We ran GGA-PBEsol on NbTiN₂ (P4/mmm) (+1.5% shear strain between [110] and [001]) and found that its average DOS within approximately ±0.2 eV of the Fermi level is 0.463 states/eV per atom, its average Fermi velocity is 7.679 10⁵ m/s, its energy relative to the unstrained structure is 1.023 meV per atom and its τ_shear is 2.156 GPa.

When Ni4GeSi3 (R3) is calculated with SevenNet-l3i5 (machine-learned potential) (remark: without LO-TO splitting), the highest phonon wavenumber at q = 0 (without LO–TO splitting) is 354 1/cm.

When PdSb₂ (C2/c) (-2.4% biaxial strain in the (001) plane) is calculated with GGA-PBEsol, the first-shell Pd bond distance (max.) is 2.582 Å and the out-of-plane strain normal to (001) is 2.761 %.

When Sc4InN5 (C2/m) (-0.5% uniaxial strain along [010]) is calculated with GGA-PBEsol, the first-shell In bond distance (max.) is 2.317 Å and the average Poisson strain is 0.104 %.

We ran GGA-PBE on Nb₂TiHf₂N₅ (Immm) (+1.5% biaxial strain in the (010) plane) and found that its average volume per atom is 11.1 A^3/atom.

We ran MACE-MPA-0 (machine-learned potential) on YAuO₂ (P3m1) (remark: doubtful) and found that its average volume per atom is 16.6 A^3/atom.

When Ag3Sn (Pm-3m) is calculated with DFT-LDA, the formation energy per atom is -0.02 eV atom⁻¹. When Ag3Sn (Pmmn) is measured, the formation enthalpy is -16.8 kJ/mol (298 K).

We ran DFT-LDA on Zn₄S₂SeTe (P3m1) (P3m1 order with 40% unlike pairs) (remark: doubtful: it includes the strain energy of another functional's geometry) and found that its energy difference ΔE with respect to the P3m1 arrangement having 20% dissimilar-atom pairs is 0.694 meV per atom.

We ran GGA-PBEsol on Ta₅Zr₂C₇ (C2/m) (-1.6% uniaxial strain along [001]) and found that its first-shell Zr bond distance (max.) is 2.294 Å and its average Poisson strain is 0.333 %.

When CuRuPtMo₉ (P4mm) is calculated with GGA-PBEsol, the formation energy per atom is 0.10 eV atom⁻¹.

When PtNi (P6̄m2) (+3.6% uniaxial strain along [0001], other dimensions held) is calculated with GGA-PBEsol, the average DOS within approximately ±0.2 eV of the Fermi level is 1.836 states/eV per atom, the average Fermi velocity is 2.452 10⁵ m/s, the spin polarization around the Fermi energy is -77.38 %, the largest single-site spin moment (m_max) is 0.864 μB and the uniaxial stress (+ tensile, − compressive) is 11.93 GPa. Experimentally, unstrained Ni0.5Pt0.5 (alloy, Fm-3m) has an ordered moment of 0.28 μB (for Ni, magnetic diffuse neutron scattering).

We ran GGA-PBEsol on FeO (Fm3̄m) (+0.5% biaxial strain in the (001) plane) and found that its average DOS within approximately ±0.2 eV of the Fermi level is 0.655 states/eV per atom, its average Fermi velocity is 3.128 10⁵ m/s, its spin polarization around the Fermi energy is -93.79 %, its largest single-site spin moment (m_max) is 3.604 μB, its energy relative to the unstrained structure is 0.416 meV per atom and its half-trace of the in-plane stress tensor (compression negative) is 1.487 GPa. As measured, FeO (Fm-3m) has an ordered moment of 4.03 μB (for Fe, for the composition Fe₀.₉₉O, at 8 K, by neutron diffraction, on a powder).

We ran HSE06@PBE on Sn₄Pb₂SSe₅ (Cm) (remark: doubtful: the step to a band edge, which was taken from another method's bands, may not hold here) and found that its calculated energy band gap is 0.28 eV.

When Ga2Al2BP5 (R3m) is calculated with PET-OMat-S+D3(BJ) (machine-learned potential) (remark: without LO-TO splitting), the highest phonon wavenumber at q = 0 (without LO–TO splitting) is 711 1/cm.

When CoMgTe₄ (P2₁/c) is calculated with SevenNet-0 (machine-learned potential) (remark: without LO-TO splitting), the highest phonon wavenumber at q = 0 (without LO–TO splitting) is 220 1/cm.

We ran GGA-PBE on CoRu₂W (P4/mmm) and found that its average volume per atom is 13.5 A^3/atom.

When CrW₃O₁₂ (P4) is calculated with GGA-PBEsol, the average volume per atom is 13.1 A^3/atom.

We ran LAK on MoWSe₆ (P4/mmm) (at 4 GPa) (remark: doubtful) and found that its average DOS within approximately ±0.2 eV of the Fermi level is 0.600 states/eV per atom.

When Ge3SiO8 (Cmmm) (+0.5% biaxial strain in the (001) plane) is calculated with GGA-PBE, the calculated smallest direct gap is 1.755 eV.

We ran GGA-PBE on Au₄Cr (I4/m) (spins alternating (001) planes) and found that its total magnetic moment per atom is 0.00 μB/atom.

When GaInNSb (R3m) (+2% biaxial strain in the (0001) plane, other dimensions held) is calculated with GGA-PBEsol, the average nearest-neighbor distance is 2.201 Å, the minimum first-shell distance around N is 1.938 Å and the first-shell N bond distance (max.) is 1.938 Å.

We ran HSE06@PBE on a 2D sheet of ZrNBr (+2% biaxial strain in its plane) and found that its ionisation energy is 7.09 eV.

When Au (Fm3̄m) is calculated with r²SCAN, the average volume per atom is 17.8 A^3/atom. As measured, Au (Fm-3m) has a volume of 16.88 Å³/atom (293 K, diffraction).

When perovskite CrYO₃ (+2.4% shear strain between [100] and [001]) is calculated with GGA-PBEsol (remark: not the ground state), the largest single-site spin moment (m_max) is 2.317 μB, the energy relative to the unstrained structure is 2.293 meV per atom and the τ_shear is 2.845 GPa. Experiment gives unstrained CrYO3 (orthorhombic perovskite, Pnma) an ordered moment of 3 μB (for Cr, neutron diffraction).